Simulation summary

crystal  symmetry  case  method  remark  highest phonon wavenumber at q = 0 (without LO–TO splitting) [cm^-1]  lab value
alpha-GeTe  R3m  -  PBE  without LO-TO splitting  137  highest zone-centre phonon 123 cm⁻¹ (Raman)
ordered In0.5Ga0.5N  P3m1  +2% (0001) biaxial strain, out-of-plane dimension fixed  GFN1-xTB (tight binding)  without LO-TO splitting  444  -
Zn6SeS2Te3  P31m  -  PBEsol  without LO-TO splitting  301  -
3C-SiC  F-43m  -1.2% uniaxial strain along [001]  PBEsol  without LO-TO splitting  792  unstrained SiC (3C (zinc blende), F-43m): highest zone-centre phonon 797.5 cm⁻¹ (292 K, FTIR reflectance)
ordered Ge2.5Sn0.5N4  F-43m  -  SevenNet-0 (machine-learned potential)  without LO-TO splitting  822  -
SrTi2SnO6  Fm-3m  -  PBEsol  without LO-TO splitting  823  -
zinc-blende HgSe  F-43m  -  PET-OMAD-S (machine-learned potential)  without LO-TO splitting  125  highest zone-centre phonon 133 cm⁻¹ (90 K, Raman scattering)
GeBi2Te4  I-4m2  -  LDA  without LO-TO splitting  107  GeBi2Te4 (R-3m): highest zone-centre phonon 159.8 cm⁻¹ (single crystal, 4 K, Raman scattering)